First-principles data

Q: What does HSE give for Mg2ScSn [#123] (at p = 2 GPa)?
A: The calculated band gap is 0.00 eV.

Q: What does GGA-PBEsol give for KLaSSe [R3m]?
A: The static permittivity is 12.7.

Task: estimate the HISS result for Zr2CuAs4 [P-4m2] (-1.5% biaxial strain in the (001) plane).
Answer: calculated band gap 0.00 eV

Task: estimate the GGA-PBEsol result for Mg2CdZn2Se5 [I-4m2].
Answer: static permittivity 9.2

Task: estimate the r²SCAN result for BaSrAsI [#160] (biaxially strained by +1.6% in the (11-20) plane).
Answer: volume 40.0 Å³ per atom

Task: estimate the vdW-DF3-opt2 result for ZnTe [I4/m].
Answer: volume 33.9 Å³ per atom
In experiments on ZnTe (F-43m), the volume is 28.22 Å³/atom (diffraction).

Q: What does HSE give for K2Li2SeTe [#99] (uniaxial strain ε = -1.2% along [110])?
A: The lowest optical phonon at the zone centre (negative if imaginary) is 79.52 cm⁻¹.

Q: What does PBEsol+D3(BJ) give for Li2BeSiTe4 [I-4] (at 4 GPa)?
A: The volume is 23.3 Å³ per atom.

Task: estimate the HSE result for VAl2 [#65].
Answer: volume 14.3 Å³ per atom

Q: What does r²SCAN give for alpha-MoB (biaxially strained by +0.8% in the (100) plane)?
A: The volume is 10.4 Å³ per atom.
Experimentally, unstrained MoB (I41/amd) has a volume of 10.23 Å³/atom (diffraction).

Task: estimate the rMS-RPBEl result for Mg2NiGa3 [Pmm2].
Answer: density of states within about 0.2 eV of the Fermi level 0.338 states/eV per atom

Task: estimate the DFT-LDA result for GaAl2N3 [#139].
Answer: volume 8.5 Å³ per atom

Task: estimate the PET-MAD-S 1.6 (machine-learned potential) result for Ba2Cd3Ge [#166].
Answer: bulk modulus 36 GPa

Task: estimate the HISS+SOC result for LaNi2PO [Cmcm].
Answer: density of states within about 0.2 eV of the Fermi level 0.271 states/eV per atom

Q: What does HSE give for Nb3Cr [Immm]?
A: The lowest optical phonon at the zone centre (negative if imaginary) is 157.9 cm⁻¹.

Q: What does HSE give for Al2S3 [#109]?
A: The calculated band gap is 4.25 eV.
As measured, Al2S3 (P61) has a band gap of 4.1 eV.

Task: estimate the PET-MAD-S 1.6 (machine-learned potential) result for La2Sc2Sn2N [I4/mmm].
Answer: bulk modulus 58 GPa

Task: estimate the r²SCAN result for Mg2Pt3Zn3 [#38].
Answer: density of states within about 0.2 eV of the Fermi level 0.227 states/eV per atom

Q: What does GGA-PBEsol give for Mo2CrMn3 [#166] (biaxially strained by -0.5% in the (0001) plane)?
A: The density of states within about 0.2 eV of the Fermi level is 1.475 states/eV per atom, the energy relative to the unstrained cell is 0.930 meV/atom and the mean in-plane stress, positive in tension is -2.400 GPa.

Task: estimate the PET-OMAD-S (machine-learned potential) result for Pt3Au2 [P-3m1] (+2% biaxial strain in the (11-20) plane).
Answer: energy relative to the unstrained cell 11.81 meV/atom and mean in-plane stress, positive in tension 6.134 GPa

Task: estimate the r²SCAN result for RbPN2 [#227].
Answer: volume 13.0 Å³ per atom

Q: What does AK13 give for NaAsS2 [Pm]?
A: The hole mass (harmonic mean over directions) is 0.437 m_e.

Q: What does HISS+SOC give for Ca2PtAuP2 [#187] (biaxially strained by +1.5% in the (001) plane)?
A: The volume is 20.7 Å³ per atom.

Q: What does HSE give for Ni2Co3Pd [P-6m2] (-1% biaxial strain in the (11-20) plane) (remark: doubtful: the run may have ended in a false, metastable or unconverged electronic or spin state)?
A: The density of states within about 0.2 eV of the Fermi level is 0.258 states/eV per atom, the spin polarisation near the Fermi level is -12.33 %, the largest spin moment on one atom is 2.332 μB, the energy relative to the unstrained cell is -140.2 meV/atom and the mean in-plane stress, positive in tension is -5.136 GPa.